- TlAsO<sub>2</sub> in Cc: HSE06+D3 formation energy -1.03 eV/atom
- TlNO2 in P3121: HSE06 theoretical least direct gap 3.29 eV, density 5.90 g/cm³, energy above competing phases 120 meV/atom [experiment: TlNO2 (Pm-3m): density = 5.7 g/cm³ (298 K)]
- brucite Mg(OH)<sub>2</sub> in P-3m1: HSE06 theoretical least direct gap 6.28 eV
- K<sub>2</sub>NaBP<sub>2</sub> in C2/m: r2SCAN density 1.78 g/cm³, energy above competing phases -14 meV/atom, cohesive energy 3.16 eV/atom
- AgBiSnSe<sub>3</sub> in C2/m: r2SCAN+rVV10 magnetic moment 0.00 μB/atom
- ScHTe in P-6m2: r2SCAN formation energy -1.05 eV/atom
- Ru<sub>2</sub>WIn in Fm-3m: r2SCAN volume 15.6 Å³/atom
- Ti4WC5 in R-3m: r2SCAN volume 10.2 Å³/atom
- CuScMoCl<sub>7</sub> in P-1: r2SCAN+rVV10 density 3.33 g/cm³, energy above competing phases 19 meV/atom, cohesive energy 3.97 eV/atom
- Ag<sub>2</sub>TeBr<sub>4</sub> in P-1: r2SCAN+rVV10 volume 29.0 Å³/atom
- TlCuF3 in I4/mcm: r2SCAN density 7.50 g/cm³, energy above competing phases -32 meV/atom, cohesive energy 3.63 eV/atom
- Bi<sub>2</sub>AlS<sub>4</sub>Cl in C2/m: HSE06+D3 theoretical band gap 2.42 eV
- Mn<sub>3</sub>Fe<sub>3</sub>Si<sub>2</sub>P in P-62m: r2SCAN magnetic moment 1.55 μB/atom
- Li<sub>4</sub>Cr<sub>3</sub>O<sub>8</sub> in C2: r2SCAN+U formation energy -2.15 eV/atom
- Pr<sub>4</sub>Co<sub>3</sub>O<sub>10</sub> in I4/mmm: r2SCAN+U (remark: 4f levels left out) theoretical band gap 0.00 eV
- Na<sub>2</sub>TlIn<sub>3</sub> in R-3m: r2SCAN volume 28.1 Å³/atom
- LiRh<sub>2</sub>B<sub>2</sub> in C2/c: r2SCAN volume 13.8 Å³/atom
- Eu3PI3 in P21/m: the Hubbard-I limit (on PBEsol, with multiplets scaled to measurement) f ion's valence in the Hubbard-I limit 2
- FeMoCl<sub>4</sub> in P-42c: r2SCAN+U+rVV10 volume 25.6 Å³/atom
- KCuTi<sub>2</sub>Se<sub>4</sub> in R-3m: r2SCAN volume 20.9 Å³/atom
- K<sub>3</sub>Bi<sub>2</sub>O<sub>2</sub>F<sub>5</sub> in P4/nmm: r2SCAN volume 16.7 Å³/atom
- Pb<sub>2</sub>Sn<sub>3</sub>Te<sub>5</sub> in R3m: r2SCAN formation energy -0.36 eV/atom
- HfNi<sub>6</sub>Si in P4/mmm: r2SCAN formation energy -0.45 eV/atom
- CaNi<sub>5</sub> in P6/mmm: r2SCAN density 6.90 g/cm³, energy above competing phases 1 meV/atom, cohesive energy 4.30 eV/atom, states at Fermi level 0.87 per eV per atom [experiment: density = 6.61 g/cm³ (CaCu5 type, calculated from lattice parameters)]